Simulation summary

antiperovskite Ti3AlC by DFT (PBEsol) -> average DOS within approximately ±0.2 eV of the Fermi level 0.582 states/eV per atom, Drude ħω_p (rms average over x, y and z) 3.115 eV, ρ × λ (directional average) 15.92 10⁻¹⁶ Ω m²
RuAl6 in R-3 by r2SCAN meta-GGA -> average DOS within approximately ±0.2 eV of the Fermi level 0.251 states/eV per atom, VRH shear modulus G 76.33 GPa, isotropic Young's modulus in the Voigt–Reuss–Hill (VRH) scheme 191.3 GPa, elastic tensor component C11 235.1 GPa, elastic tensor component C12 99.48 GPa, elastic tensor component C13 69.45 GPa
Pt2Si in I4/mmm, at 7.5 GPa by r2SCAN meta-GGA -> average DOS within approximately ±0.2 eV of the Fermi level 0.238 states/eV per atom, avg. Fermi velocity vF 10.93 10⁵ m/s
WC-type ZrTe, -2.4% uniaxial strain along [0001] by r²SCAN+SOC -> average DOS within approximately ±0.2 eV of the Fermi level 0.149 states/eV per atom, energy difference ΔE with respect to the unstrained lattice 6.080 meV per atom, applied uniaxial stress (σ > 0 for tension) -3.406 GPa
NaPb in P4/mmm by WC -> average DOS within approximately ±0.2 eV of the Fermi level 0.443 states/eV per atom, avg. Fermi velocity vF 10.65 10⁵ m/s
MoAg in Pmma, on the lattice of MoIr by revTPSS -> average DOS within approximately ±0.2 eV of the Fermi level 0.671 states/eV per atom, avg. Fermi velocity vF 4.671 10⁵ m/s
Hf2ZrC2N in P-3m1, on the lattice of Hf2TaC2N by DFT (PBEsol) -> average DOS within approximately ±0.2 eV of the Fermi level 0.161 states/eV per atom
RhPtTi2 in P4/mmm, on the lattice of RhPtAl2 by r2SCAN meta-GGA -> average DOS within approximately ±0.2 eV of the Fermi level 1.237 states/eV per atom, avg. Fermi velocity vF 3.582 10⁵ m/s
BaGe in Cmcm by r2SCAN meta-GGA -> average DOS within approximately ±0.2 eV of the Fermi level 0.222 states/eV per atom, avg. Fermi velocity vF 3.709 10⁵ m/s, Drude ħω_p (rms average over x, y and z) 1.823 eV, ρ × λ (directional average) 72.08 10⁻¹⁶ Ω m²
L21 ScCu2Ga by SCAN -> average DOS within approximately ±0.2 eV of the Fermi level 0.317 states/eV per atom, avg. Fermi velocity vF 6.424 10⁵ m/s
NiAs-type NiTe in P63/mmc by r2SCAN meta-GGA -> average DOS within approximately ±0.2 eV of the Fermi level 0.614 states/eV per atom, VRH shear modulus G 34.51 GPa, isotropic Young's modulus in the Voigt–Reuss–Hill (VRH) scheme 93.41 GPa, elastic tensor component C11 168.2 GPa, elastic tensor component C12 92.29 GPa, elastic tensor component C13 71.93 GPa
CsCl-type YAu by DFT (PBE) -> average DOS within approximately ±0.2 eV of the Fermi level 0.594 states/eV per atom, avg. Fermi velocity vF 6.125 10⁵ m/s
antiperovskite Sc3InC in Pm-3m by DFT-LDA (remark: doubtful) -> average DOS within approximately ±0.2 eV of the Fermi level 0.163 states/eV per atom
HfWN in P3m1 by DFT (PBE) -> average DOS within approximately ±0.2 eV of the Fermi level 0.298 states/eV per atom, avg. Fermi velocity vF 6.444 10⁵ m/s
Mo in Im-3m, +1.6% biaxial strain in the (001) plane by DFT-LDA -> average DOS within approximately ±0.2 eV of the Fermi level 0.641 states/eV per atom, avg. Fermi velocity vF 7.772 10⁵ m/s, Drude ħω_p (rms average over x, y and z) 8.634 eV, in-plane Drude plasma frequency 8.579 eV, intraband plasma energy for polarisation parallel to the c axis 8.742 eV, ρ × λ (directional average) 5.984 10⁻¹⁶ Ω m²; vs measured: Mo (Im-3m): product of resistivity and mean free path = 6.2 10⁻¹⁶ Ω m² (film, 295 K, by Fuchs' model, Fuchs-Sondheimer fit of resistivity against thickness); unstrained Mo (Im-3m): plasma energy = 7.5 eV, plasma energy = 7.2 eV (295 K, Drude fit)
AlCu in P4/nmm by DFT (PBE) -> average DOS within approximately ±0.2 eV of the Fermi level 0.248 states/eV per atom, avg. Fermi velocity vF 9.024 10⁵ m/s
antifluorite Mg2Sn in Fm-3m by PW91 (remark: doubtful) -> average DOS within approximately ±0.2 eV of the Fermi level 0.073 states/eV per atom
TiCuAl in P3m1, on the lattice of NiCuAl by LDA+SOC -> average DOS within approximately ±0.2 eV of the Fermi level 0.530 states/eV per atom, avg. Fermi velocity vF 2.440 10⁵ m/s
FeSi-type PtAl, at 2.5 GPa by DFT (PBEsol) -> average DOS within approximately ±0.2 eV of the Fermi level 0.204 states/eV per atom, VRH shear modulus G 84.71 GPa, isotropic Young's modulus in the Voigt–Reuss–Hill (VRH) scheme 224.7 GPa, elastic tensor component C11 337.4 GPa, elastic tensor component C12 154.5 GPa, elastic tensor component C44 80.51 GPa
L12 ScGa3 in Pm-3m, -0.75% biaxial strain in the (111) plane by r2SCAN meta-GGA -> average DOS within approximately ±0.2 eV of the Fermi level 0.411 states/eV per atom, Drude ħω_p (rms average over x, y and z) 7.056 eV, in-plane Drude plasma frequency 7.000 eV, intraband plasma energy for polarisation parallel to the c axis 7.167 eV, ρ × λ (directional average) 9.204 10⁻¹⁶ Ω m², ρλ figure of merit for basal-plane transport 9.357 10⁻¹⁶ Ω m²
ordered Ta0.5Nb0.5C in P4/mmm by DFT (PBEsol) -> average DOS within approximately ±0.2 eV of the Fermi level 0.332 states/eV per atom, avg. Fermi velocity vF 8.658 10⁵ m/s, VRH shear modulus G 209.2 GPa, isotropic Young's modulus in the Voigt–Reuss–Hill (VRH) scheme 519.0 GPa, elastic tensor component C11 593.5 GPa, elastic tensor component C12 252.3 GPa
NaCl-type LaS, +1% biaxial strain in the (001) plane by r2SCAN meta-GGA -> average DOS within approximately ±0.2 eV of the Fermi level 0.574 states/eV per atom, avg. Fermi velocity vF 6.991 10⁵ m/s, Drude ħω_p (rms average over x, y and z) 5.730 eV, in-plane Drude plasma frequency 5.678 eV, intraband plasma energy for polarisation parallel to the c axis 5.832 eV, ρ × λ (directional average) 11.46 10⁻¹⁶ Ω m²
Ag3Sn in Pm-3m by DFT (PBEsol) -> average DOS within approximately ±0.2 eV of the Fermi level 0.293 states/eV per atom, VRH shear modulus G 26.54 GPa, isotropic Young's modulus in the Voigt–Reuss–Hill (VRH) scheme 73.22 GPa, elastic tensor component C11 126.5 GPa, elastic tensor component C12 88.55 GPa, elastic tensor component C44 33.26 GPa; vs measured: Ag3Sn (Pmmn): Young's modulus = 75 GPa (nanoindentation)
NbC in P-6m2 by DFT (PBEsol) -> average DOS within approximately ±0.2 eV of the Fermi level 0.801 states/eV per atom, avg. Fermi velocity vF 3.741 10⁵ m/s, Drude ħω_p (rms average over x, y and z) 5.493 eV, in-plane Drude plasma frequency 5.629 eV, intraband plasma energy for polarisation parallel to the c axis 5.211 eV, ρ × λ (directional average) 6.993 10⁻¹⁶ Ω m²
γ-TiAl in P4/mmm, +2% uniaxial strain along [110], other dimensions held by RPBE -> average DOS within approximately ±0.2 eV of the Fermi level 0.934 states/eV per atom, avg. Fermi velocity vF 3.612 10⁵ m/s, Drude ħω_p (rms average over x, y and z) 4.702 eV, ρ × λ (directional average) 9.122 10⁻¹⁶ Ω m², energy difference ΔE with respect to the unstrained lattice 3.154 meV per atom, applied uniaxial stress (σ > 0 for tension) 3.295 GPa
AlB2-type ScB2, +1.6% biaxial strain in the (10-10) plane, other dimensions held by DFT (PBEsol) -> average DOS within approximately ±0.2 eV of the Fermi level 0.316 states/eV per atom, avg. Fermi velocity vF 5.977 10⁵ m/s, Drude ħω_p (rms average over x, y and z) 5.573 eV, ρ × λ (directional average) 9.848 10⁻¹⁶ Ω m², energy difference ΔE with respect to the unstrained lattice 7.942 meV per atom, mean in-plane stress σ∥ (positive = tensile) 7.799 GPa
Ag3In in Pmm2 by DFT-LDA -> average DOS within approximately ±0.2 eV of the Fermi level 0.274 states/eV per atom
body-centered cubic Li by rev-vdW-DF2 -> average DOS within approximately ±0.2 eV of the Fermi level 0.481 states/eV per atom, avg. Fermi velocity vF 8.373 10⁵ m/s, Drude ħω_p (rms average over x, y and z) 6.693 eV, ρ × λ (directional average) 9.483 10⁻¹⁶ Ω m²; vs measured: plasma energy = 6.4 eV (by fitting optical data)
ScNi2Si2 in I4/mmm by LAK -> average DOS within approximately ±0.2 eV of the Fermi level 0.685 states/eV per atom
IrSn2 in Fm-3m by PBE+SOC -> average DOS within approximately ±0.2 eV of the Fermi level 0.429 states/eV per atom
AlNbRu2 in P4/mmm by DFT-LDA -> average DOS within approximately ±0.2 eV of the Fermi level 0.306 states/eV per atom, avg. Fermi velocity vF 4.569 10⁵ m/s
CsCl-type CaCd by DFT (PBEsol) -> average DOS within approximately ±0.2 eV of the Fermi level 0.690 states/eV per atom, VRH shear modulus G 21.29 GPa, isotropic Young's modulus in the Voigt–Reuss–Hill (VRH) scheme 53.29 GPa, elastic tensor component C11 50.98 GPa, elastic tensor component C12 28.18 GPa, elastic tensor component C44 32.30 GPa